Simulation summary

When ordered K<sub>0.5</sub>Li<sub>1.5</sub>Se (#12) is calculated with r2SCAN+rVV10, the formation enthalpy is -1.35 eV atom⁻¹.
When LiIr (#187) is calculated with r²SCAN, the ρ(300 K) for 8 nm × 8 nm wire from r2SCAN is 10.2 μΩ·cm.
We ran r²SCAN on Cs<sub>2</sub>ZnF<sub>4</sub> (#139) and found that its computed E<sub>g</sub>^dir is 6.47 eV.
When ScIrSb (#216) is calculated with r²SCAN, the formation enthalpy is -0.97 eV atom⁻¹.
We ran PBEsol, Reuss's bound at 300 K on AcC6 (P6/mmm) and found that its PBEsol Reuss bulk modulus K<sub>R</sub> at 300 K is 139.8 GPa.
When Tl2HgSnSe4 (I-42m) is calculated with r²SCAN, the total magnetic moment per atom is 0.00 μB/atom.
We ran HSE06 on Rb2CrSe2 (Ibam) and found that its computed bandgap is 2.14 eV.
When ordered Li<sub>2</sub>Ge<sub>0.5</sub>Si<sub>0.5</sub> (#160) is calculated with linear response in PBEsol, the λ is 0.26.
When KSbSe<sub>2</sub> (#15) is calculated with r2SCAN+rVV10, the calculated density is 4.12 g/cc, the energy relative to competing phases is -15 meV per atom and the cohesive energy is 3.09 eV atom⁻¹.
We ran r²SCAN on ordered Sr<sub>0.5</sub>Ca<sub>0.5</sub>H (#166) and found that its calculated density is 2.60 g/cc, its energy relative to competing phases is 262 meV per atom, its cohesive energy is 2.38 eV atom⁻¹ and its D(E<sub>F</sub>) is 0.19 per eV per atom.
When UBeB12 (F-43m) is calculated with time-dependent r2SCAN, the main EELS peak energy (TDDFT) is 24.7 eV.
When KSrP (#129) is calculated with HSE06, the computed bandgap is 1.77 eV.
When BaPtAs<sub>2</sub> (#63) is calculated with r²SCAN, the total magnetic moment per atom is 0.00 μB/atom.
When SrPd (Cmcm) is calculated with r²SCAN, the computed bandgap is 0.00 eV.
When Na3LaOBr4 (P4/nmm) is calculated with r²SCAN, the total magnetic moment per atom is 0.00 μB/atom.
We ran r²SCAN on Li6NiZn2Si3 (I-4m2) and found that its cell volume per atom is 12.7 A^3/atom.
When CaIrB (#187) is calculated with r²SCAN, the smallest principal plasma frequency ħω_p is 2.75 eV, the fraction of incident solar radiation absorbed by a flat surface is 47 %, the plasmonic quality factor −ε<sub>1</sub>/ε<sub>2</sub> at 633 nm is 0.00, the spectral reflectance at 633 nm is 30 %, the visible light transmittance of a film 10 nm thick is 36 % and the variation of reflectance R with polarisation at 633 nm is 8 points.
When HF (#36) is calculated with r²SCAN, the formation enthalpy is -1.65 eV atom⁻¹.
We ran r²SCAN on LuMgPd<sub>2</sub> (#123) and found that its formation enthalpy is -0.80 eV atom⁻¹.
We ran HSE06 on ScTeBr (#59) and found that its computed bandgap is 1.15 eV.
We ran r²SCAN on elpasolite-type K2NaGaF6 (Fm-3m) and found that its computed bandgap is 7.31 eV.
When Li<sub>5</sub>BiO<sub>5</sub> (#12) is calculated with r²SCAN, the cell volume per atom is 10.5 A^3/atom. Experiment gives Li5BiO5 (Cm) a volume of 10.52 Å³/atom (diffraction).
When Pt2AlTaO8 (Imm2) is calculated with a learned potential, quasi-harmonic to first order, on a structure that the potential relaxed and DFT didn't, the linear thermal expansion coefficient α<sub>c</sub> at 300 K calculated with a machine learning interatomic potential is 2.7 ppm/K.
We ran r²SCAN on Tl<sub>2</sub>CaS<sub>2</sub> (#164) and found that its ε(0) is 14.0.
We ran HSE06 on MgBr2 (P-3m1) and found that its computed E<sub>g</sub>^dir is 5.58 eV. Measurements on MgBr2 (P-3m1) find a band gap of 8.2 eV.
When B2 HoHg is calculated with PBEsol, the PBEsol temperature derivative of pressure at constant volume and 300 K is 2.94 MPa/K and the absolute value of the temperature derivative of pressure at constant volume and 300 K, calculated with PBEsol is 2.94 MPa/K.
When Föppl-structure Li<sub>2</sub>O<sub>2</sub> is calculated with a thermal average over PBEsol's bands (fitted to HSE06's), the electron conductivity mass m*<sub>c</sub> from the HSE06 band structure is 0.893 m0.
We ran r²SCAN on PdZr3S6 (P31m) and found that its total magnetic moment per atom is 0.00 μB/atom.
When NaLiMg2Cl6 (R3) (compare: mixture) is calculated with LDA, the V<sub>0</sub> (LDA) is 19.77 A^3/atom and the E<sub>f</sub> (LDA) is -2.031 eV atom⁻¹.
When Ca<sub>2</sub>CdP<sub>2</sub> (#36) is calculated with HSE06, the computed E<sub>g</sub>^dir is 2.04 eV, the calculated density is 3.54 g/cc and the energy relative to competing phases is -46 meV per atom. In experiments on it, the optical gap is 1.98 eV (at an unstated temperature, by optical measurements).
When Hf<sub>2</sub>TiN (#38) is calculated with PBEsol, at 300 K with vibrations, the atomic volume at 300 K with phonon contributions (PBEsol) is 15.83 A^3/atom.
We ran r2SCAN+rVV10 on Cu<sub>3</sub>NbSe<sub>2</sub>S<sub>2</sub> (#35) and found that its calculated density is 4.98 g/cc, its energy relative to competing phases is -1 meV per atom and its cohesive energy is 4.48 eV atom⁻¹.